* HfTi₂N₃ [I4/mmm], +1.5% biaxial strain in the (001) plane: LDA density of states within about 0.2 eV of the Fermi level 0.398 states/eV per atom
* BaSrHfTiO₆ [Pmmm], -1.5% uniaxial strain along [001]: PBEsol calculated band gap 2.22 eV
* ScGa2AlN4 [P-42m]: SevenNet-l3i5 (machine-learned potential) lowest optical phonon at the zone centre (negative if imaginary) 171.6 cm⁻¹
* Ga4PAs2Sb [Amm2], +1% uniaxial strain along [010]: PBE volume 24.7 Å³ per atom
* MgCdSn₂O₄ [P4mm]: HSE06 calculated band gap 1.72 eV
* FePt₃Ni₂ [Pmmm], +1% biaxial strain in the (001) plane: EAM (force field) volume 12.8 Å³ per atom
* Cs2PbGeI6 [P4/mmm], at 3 GPa: HSE06 calculated smallest direct gap 0.914 eV
* ZnSiCl₆, 2D slab: PBEsol (remark: without LO-TO splitting) highest zone-center phonon frequency 473 cm⁻¹
* Sc₂CS [P3m1], -1.5% biaxial strain in the (0001) plane: PBE strain normal to the (0001) plane 1.541 %
* HfZrSi2O8 [I-4m2], at 3 GPa: MACE-MPA-0 (machine-learned potential) (remark: without LO-TO splitting) highest zone-center phonon frequency 978 cm⁻¹ [expt.: HfZrSi2O8 (alloy, I41/amd) at ambient pressure: highest zone-centre phonon 1014 cm⁻¹ (Raman spectroscopy)]
* FeCoNi [Imm2]: EAM (force field) volume 11.2 Å³ per atom
* wurtzite BN: PW91 volume 6.0 Å³ per atom [expt.: BN (F-43m): volume 5.91 Å³/atom (diffraction)]
* Mg4SeTe3 [P-4m2], -0.75% biaxial strain in the (100) plane: PBEsol lattice constant c 12.42 Å, density 3.720 g/cm³, mean distance to the nearest neighbour 2.707 Å, shortest distance from Se to its first shell of neighbours 2.601 Å, longest distance from Se to its first shell of neighbours 2.610 Å, strain normal to the (100) plane 0.753 %
* ZrSnS₄ [P2/m]: r²SCAN+rVV10 lowest optical phonon at the zone centre (negative if imaginary) 44.96 cm⁻¹
* MgZnSe2 [Pmn21]: LDA calculated band gap 1.69 eV
* Hf2ZrS6, sheet, -2% biaxial strain in its plane: HSE06@PBE electron affinity 4.91 eV
* zinc blende InP [F4̄3m], -1% uniaxial strain along [110]: PET-OMat-S (machine-learned potential) (remark: without LO-TO splitting) highest zone-center phonon frequency 287 cm⁻¹ [expt.: unstrained InP (zinc blende, F-43m): highest zone-centre phonon 302 cm⁻¹ (confocal micro-Raman)]
* 2H-GaP, +3% biaxial strain in the (0001) plane: PET-OMat-S (machine-learned potential) energy relative to the unstrained cell 20.72 meV/atom, mean in-plane stress, positive in tension 4.884 GPa
* Ga [Fm3̄m]: PBE+D3 density of states within about 0.2 eV of the Fermi level 0.379 states/eV per atom, mean Fermi velocity 16.37 10⁵ m/s
* PbTi₂SnO₆ [P4mm], -1.5% biaxial strain in the (110) plane: PBEsol (remark: doubtful) mean electron effective mass 0.88 electron masses
* MgSnSSe [R3m]: PBEsol volume 22.7 Å³ per atom
* ScLuTa₂O₈ [P2], +3% uniaxial strain along [001], other dimensions held: PBE hole mass (harmonic mean over directions) 2.485 m_e, energy relative to the unstrained cell 9.013 meV/atom, uniaxial stress, positive in tension 8.101 GPa
* MoSiC₂ [P3m1]: PET-MAD-S 1.6 (machine-learned potential) bulk modulus 215 GPa
* PbZnS₂ [P3m1], on the lattice of PbCdS2: HSE06 calculated band gap 1.84 eV
* W3MoSe8 [Pmm2], +1.5% biaxial strain in the (010) plane: PBE+D3(BJ) hole mass (harmonic mean over directions) 0.784 m_e, energy relative to the unstrained cell 5.899 meV/atom, mean in-plane stress, positive in tension 3.276 GPa
* IrCu₃ [C2/m]: PBEsol mean distance from the Ir site to its 12 nearest neighbours 2.590 Å
* hexagonal NiSe, +1% biaxial strain in the (0001) plane: PBE+rVV10L density of states within about 0.2 eV of the Fermi level 0.656 states/eV per atom
* Sc₃InN₄ [Cmmm], -1% uniaxial strain along [001]: PBE calculated band gap 0.78 eV
* Ta₄SnSe₁₀ [R3m], +2.4% biaxial strain in the (0001) plane, other dimensions held: PBE+D3(BJ) energy relative to the unstrained cell 13.65 meV/atom, mean in-plane stress, positive in tension 4.166 GPa
* HfZr₃S₈ [Amm2]: r2SCAN calculated smallest direct gap 1.239 eV
* Zr2S3Se [P3m1]: LDA lowest optical phonon at the zone centre (negative if imaginary) 33.78 cm⁻¹
* Ge₉Si [R3m], -1% uniaxial strain along [11-20]: GFN1-xTB (tight binding) energy relative to the unstrained cell 0.730 meV/atom, uniaxial stress, positive in tension -0.963 GPa